Calculated properties

At the HSE06@PBE level, the (100) surface of monoclinic AlNbO4 in C2/m (17.4 Å film) shows a calculated VBM–CBM gap of 5.2 eV.
According to LDA (VWN), the (0001) surface of Cu3Sn in P63/mmc (8.6 Å film) has a calculated VBM–CBM gap of 0.0 eV. In experiments on bulk Cu3Sn (Cmcm), the band gap is 0 eV (metallic, no gap).
According to PBE0@PBE, Al$_{3}$P$_{2}$As in Imm2 has a calculated VBM–CBM gap of 2.8 eV.
According to DFT (LDA), the (11-20) facet of GaVC2 (gallium vanadium carbide) in R3m, #160 (8.2 Å film) has a calculated VBM–CBM gap of 0.4 eV.
At the DFT-PBE level, a (10-10)-oriented surface of CuH in P6$_{3}$mc (7.3 Å film) shows a calculated VBM–CBM gap of 0.4 eV.
At the hybrid DFT (HSE06) level, a (11-20)-oriented surface of B$_{2}$AsSb in R3m (8.9 Å film) shows a calculated VBM–CBM gap of 1.0 eV.
According to PBE0@PBE, InAlO3 in C2/m has a calculated VBM–CBM gap of 5.1 eV.
According to HSEsol, a (10-10)-oriented surface of 4H-ZnS in P6$_{3}$mc (16.7 Å film) has a calculated VBM–CBM gap of 2.9 eV. When bulk ZnS (4H, P63mc) is measured, the band gap is 3.85 eV.
According to HSE06@PBE, ellisite (Tl$_{3}$AsS$_{3}$) in R3m has a calculated VBM–CBM gap of 1.6 eV.
According to DFT-PBEsol, a (010)-oriented surface of ZrNb$_{3}$ in Cmmm (7.2 Å film) has a calculated VBM–CBM gap of 0.0 eV. As measured, bulk Zr0.25Nb0.75 (alloy) has a band gap of 0 eV (metallic, no gap).
According to DFT (r2SCAN), MoTaO$_{4}$ in P-42$_{1}$m has a calculated VBM–CBM gap of 0.0 eV.
At the DFT-PBEsol level, a (010) thin film of V$_{2}$O$_{5}$ (about 12 Å thick, with S for the outermost O) shows a calculated VBM–CBM gap of 1.1 eV.
According to RPBE, hexagonal Pd2Ge in P-62m has a calculated VBM–CBM gap of 0.0 eV.
According to TPSS, the (001) surface of TiGeO4 in P21/c (9.8 Å film) has a calculated VBM–CBM gap of 2.2 eV.
According to rev-vdW-DF2, a (100)-oriented surface of body-centered tetragonal In (8.4 Å film) has a calculated VBM–CBM gap of 0.0 eV. Experimentally, bulk In (I4/mmm) has a band gap of 0 eV (a metal, no gap).
At the TPSS level, Al$_{4}$N$_{3}$As in Amm2 shows a calculated VBM–CBM gap of 0.0 eV.
According to PBEsol0, the (100) surface of Si5CGe4 in Imm2 (7.5 Å film) has a calculated VBM–CBM gap of 0.9 eV.
At the DFT (LDA) level, an isolated sheet of WSe$_{2}$ shows a calculated VBM–CBM gap of 0.0 eV.
At the HSE06@PBE level, 3R-AgGaO$_{2}$ shows a calculated VBM–CBM gap of 1.9 eV. In the lab, AgGaO2 (R-3m) shows a band gap of 2.38 eV (α, delafossite).
According to PBE0@PBE, a (010)-oriented surface of Li$_{2}$AgBr$_{3}$ in C2/m (18.0 Å film) has a calculated VBM–CBM gap of 4.6 eV.
According to PBE0, ScIn$_{2}$Al$_{3}$N$_{6}$ in P3m1 has a calculated VBM–CBM gap of 2.4 eV.
At the DFT-PBEsol level, a (001) thin film of MgS (about 10 Å thick, with Cd for the outermost Mg) shows a calculated VBM–CBM gap of 0.3 eV.
At the HSE06@PBE level, an isolated sheet of SnPtS$_{2}$Se$_{2}$ in C2/m (2 layers) shows a calculated VBM–CBM gap of 1.2 eV.
At the PBE0@PBE level, an isolated sheet of WMoSTe$_{3}$ in Pmc2$_{1}$ (2 layers) shows a calculated VBM–CBM gap of 1.8 eV.
At the hybrid DFT (HSE06) level, an isolated sheet of Al$_{3}$GaTe$_{2}$SeS shows a calculated VBM–CBM gap of 2.1 eV.
According to PBE+U, a (001)-oriented surface of rock-salt MnO in Fm-3m (10.8 Å film) (remark: not the ground state) has a calculated VBM–CBM gap of 0.0 eV. In the lab, bulk MnO (Fm-3m) shows a band gap of 3.7 eV.
According to DFT (r2SCAN), a (0001)-oriented surface of alpha-quartz SiO$_{2}$ in P3$_{2}$21 (7.3 Å film) has a calculated VBM–CBM gap of 4.3 eV. Experiment gives bulk SiO2 (α-quartz, P3121) a band gap of 8.9 eV.
At the PBE0 level, GeSeS in I2$_{1}$2$_{1}$2$_{1}$ shows a calculated VBM–CBM gap of 3.3 eV.
At the DFT (r2SCAN) level, M'-YTaO4 in P2/c shows a calculated VBM–CBM gap of 4.5 eV. When it is measured, the optical gap is 5.1 eV (at an unstated temperature, from absorption and luminescence, on a powder).
According to hybrid DFT (HSE06), InAl$_{2}$GaAs$_{2}$Sb$_{2}$ in Pm has a calculated VBM–CBM gap of 0.8 eV.
At the r2SCAN+D3(BJ)-ATM level, a (11-20)-oriented surface of A-type Y$_{2}$O$_{3}$ (7.3 Å film) shows a calculated VBM–CBM gap of 3.2 eV. In the lab, bulk Y2O3 (cubic, Ia-3) shows a band gap of 5.6 eV.
At the hybrid DFT (HSE06) level, CoBr2Cl in Cmcm shows a calculated VBM–CBM gap of 2.2 eV.